RbLiSe (space group P4/nmm) by DFT (r2SCAN) => volume per atom 26.6 A^3/atom
WMoSiGe3 (space group Cm), +1% uniaxial strain along [100] by DFT (r2SCAN) (remark: without LO-TO splitting) => highest Γ-point phonon frequency 346 cm-1
ilmenite SnZnO<sub>3</sub>, (0001)-plane biaxial strain: +3% by hybrid DFT (HSE06) => computed E<sub>gap</sub> 2.93 eV [observed: unstrained SnZnO3 (R-3): optical gap = 3.7 eV (at an unstated temperature, by optical absorption)]
BaO<sub>4</sub>Br<sub>2</sub> (space group Ccce) by HSE06+D3 => computed lowest direct bandgap 3.598 eV
VTe2 (space group P-6m2), on the lattice of MoTe2 by TPSS => DOS within ~0.2 eV of E<sub>F</sub> 0.272 states/eV per atom, near-E<sub>F</sub> spin polarization 2.48 %, largest single-site spin moment (m<sub>max</sub>) 0.987 Bohr magnetons
AlBiO<sub>3</sub> (space group R-3) by rVV10 (remark: without LO-TO splitting) => highest Γ-point phonon frequency 684 cm-1
InSb, (111)-plane biaxial strain: +4.5%, cell clamped out of plane by TPSS => strain energy E<sub>s</sub> 34.80 meV per atom, average in-plane stress (tensile positive) 3.399 GPa
SrHOBr (space group P6<sub>3</sub>mc) by vdW-DF2 => volume per atom 21.5 A^3/atom